Simulation summary

RuNbLiGe (F-43m, cubic), cell parameters taken from LiNbRuSi by HSE06 -> computed Eg^dir 2.009 eV
Mo₂AgLuO₈ (P-3m1, trigonal), external pressure of 5 GPa by PBEsol -> computed Eg^dir 2.804 eV [experiment: Mo2AgLuO8 (scheelite-type, I41/a) at ambient pressure: band gap = 3.08 eV]
CaK₂I₄ (I4/mmm, tetragonal) by DD-PBE0 -> computed Eg^dir 5.739 eV
SrO (P63/mmc), -1% biaxial strain in the (11-20) plane by PBEsol -> computed Eg^dir 3.073 eV [experiment: unstrained SrO (phase not stated): smallest direct gap = 5.79 eV (2 K, at X)]
C₁₀H₆Ga₂F₄N₄ (C2/m, monoclinic) by SCAN0 -> computed Eg^dir 5.870 eV
Sc2O3 (P63/mmc) by PBEsol+SOC -> computed Eg^dir 3.154 eV [experiment: Sc2O3 (cubic, Ia-3): band gap = 6.0 eV]
CaK₂H₄ (I4/mmm, tetragonal) by HSE06 -> computed Eg^dir 4.656 eV
BeHg3S4 (P-43m), +1.2% biaxial strain in the (001) plane by M06-SX -> computed Eg^dir 1.640 eV
Hg₂Cd₃S₄Se (I-4m2, tetragonal) by PBEsol (remark: doubtful: the gap is so narrow that the bands may be crossed or inverted) -> computed Eg^dir 0.084 eV
ZnHg₃CdTe₅ (R3m, rhombohedral) by SOGGA11 -> computed Eg^dir 0.453 eV
AuSrTeF (P4/nmm, tetragonal) by HSE06 -> computed Eg^dir 1.429 eV, directionally averaged hole effective mass (harmonic mean) 0.438 m₀
Sr₂GeF₈ (C2/m, monoclinic) by WC -> computed Eg^dir 5.207 eV
SnSi₄O₉ (C2, monoclinic) by SCAN+rVV10 -> computed Eg^dir 3.698 eV
ScYCs₂Se₄ (P-3m1, trigonal) by WC -> computed Eg^dir 2.043 eV
Ga₂In₄P₅As (P3m1, trigonal), +1.5% uniaxial strain parallel to [1-100] by evGW0@r2SCAN -> computed Eg^dir 0.908 eV
α-GeSe, +0.75% uniaxial strain parallel to [010] by HSE06 -> computed Eg^dir 1.452 eV [experiment: unstrained GeSe (orthorhombic layered, Pnma): smallest direct gap = 1.21 eV (300 K, photoreflectance)]
HfZnO₃ (R3c, rhombohedral) by HSE06 -> computed Eg^dir 5.362 eV, directionally averaged hole effective mass (harmonic mean) 2.528 m₀
Cs₂SeS₂ (Cmc2₁, orthorhombic), -3% uniaxial strain parallel to [001] by M06-2X -> computed Eg^dir 4.464 eV
ScAu₅S₄ (P-1, triclinic) by HSE06 -> computed Eg^dir 1.210 eV
RbCdCO₃H (P-6m2, hexagonal) by HSE06@PBE -> computed Eg^dir 2.663 eV
Pb4SnSe2Te3 (R3m), at 1 GPa by HSE06 -> computed Eg^dir 0.687 eV
C₈H₆S₂ (P2₁/c, monoclinic) by GW (G0W0 from PBEsol) -> computed Eg^dir 4.454 eV
SrBaLiO₆At (F-43m, cubic) by HSE06 -> computed Eg^dir 2.718 eV
Pb2ZnHgTe4 (Cmmm) by r²SCAN -> computed Eg^dir 0.413 eV